Formula & Symmetry & System & expt. & Theory & Remark & Result \\
\hline
Bi$_{3}$SbTe$_{6}$ & #6 & - & - & PBE+D3(BJ) & - & cell volume per atom 33.1 Å3/atom \\
Te$_{2}$W & - & Sb$_{\mathrm{W}}$ in a sheet, on 1 of 12 sublattice sites & - & LDA & doubtful & net magnetic moment of the simulation cell (spin only) 0.998 Bohr magnetons \\
(10-10)-oriented NiRu surface & #166 & 3.8 Å thin film & - & PBE & - & surface formation energy 2.58 J m⁻² \\
BBe$_{2}$F$_{2}$KO$_{3}$ & #155 & V$_{\mathrm{Be}}^{0}$, 36-site supercell & - & r2SCAN & - & net magnetic moment of the simulation cell (spin only) 2 Bohr magnetons; largest local spin magnetic moment μ$_{spin}$ 0.417 Bohr magnetons \\
orthorhombic HfO$_{3}$Pb & #55 & V$_{\mathrm{Pb}}^{0}$ (8-fold site), relative to the pure elements, supercell of 40 atoms & - & PBEsol & - & formation energy 4.25 eV \\
AsIn$_{3}$P$_{2}$ & #139 & - & - & optB88-vdW & - & average DOS within approximately ±0.4 eV of the Fermi level 0.483 states/eV per atom \\
Al2O3 & - & (100) film, about 12 Å thick, with In for the outermost Al & - & PBEsol & - & valence band maximum below the vacuum level 6.58 eV \\
AlSc$_{3}$ & #194 & - & - & r2SCAN & - & a 6.313 Å; lattice constant c 5.042 Å; density 3.089 g/cm^3; mean nearest-neighbour (NN) spacing 3.062 Å; shortest interatomic contact 3.057 Å \\
Al6PAs3Sb2 & P1 & Se substituting for As (site 3 of 3), 1 in 9 & - & PBEsol & doubtful: it includes the strain energy of another functional's geometry & energy of substitution 0.29 eV \\
CaSnSiO5 & C2/c & - & volume 12.17 Å³/atom (diffraction) & LDA & - & cell volume per atom 11.8 Å3/atom \\
Mg3Sc & Pm-3m & (111) surface, 7.8 Å film & - & PBEsol & - & surface formation energy 0.96 J m⁻² \\
niningerite (MgS) & - & (001) face, 15.5 Å thin film & - & PBE & - & computed minimum direct energy gap 3.053 eV \\
(110)-oriented zinc-blende CSn surface & - & H-capped slab of thickness 7.2 Å & - & MS2 & - & computed minimum direct energy gap 2.203 eV \\
Ga$_{2}$In$_{2}$STe$_{3}$ & #156 & Zn$_{\mathrm{In}}$ (next to 1 In and 3 Te), on 1 of 8 sublattice sites & - & r2SCAN+D3(BJ) & - & a 4.072 Å; lattice constant c 16.77 Å; average distance from the impurity site to the 4 nearest atoms 2.624 Å; atomic volume change ΔΩ/Ω$_{0}$ -2.487 % \\
ClHLi$_{2}$ & #166 & - & - & PET-MAD-S 1.6 (machine-learned potential) & - & compression modulus 31 GPa \\
(001)-oriented MgO surface & #225 & 8.4 Å thin film & MgO (rocksalt, Fm-3m): electron affinity 0.85 eV (300 K) & PBEsol & - & electron affinity 1.65 eV \\
(010)-oriented CGeSi$_{6}$ surface & #8 & 7.3 Å thin film & - & PBEsol & - & surface formation energy 1.26 J m⁻² \\
(100)-oriented Te$_{4}$TiZn surface & #10 & 11.8 Å thin film & - & PBEsol & - & surface formation energy 0.08 J m⁻² \\
(110)-oriented NaCl-type SSr surface & - & 8.6 Å thin film & - & PBE & - & electron affinity 1.99 eV \\
(001)-oriented MnP-type NiSi surface & #62 & 8.3 Å thin film & - & PBEsol & - & average DOS within approximately ±0.2 eV of the Fermi level 0.497 states/eV per atom \\
C$_{2}$SiTi & #186 & - & - & PBEsol & - & cell volume per atom 11.6 Å3/atom \\
Pb4S3Se & R-3m & (11-20) surface, 4.3 Å film & - & SevenNet-l3i5 (machine-learned potential) & - & surface formation energy 0.16 J m⁻² \\
PdNi & R-3m & (11-20) surface, 5.4 Å film & - & PBEsol & - & magnetic moment 0.57 Bohr magnetons per atom \\
W2Mo2S7Se & Cm & Sb substituting for W (site 2 of 2), 1 in 4 & - & PBE+D3(BJ) & - & energy of substitution 5.30 eV \\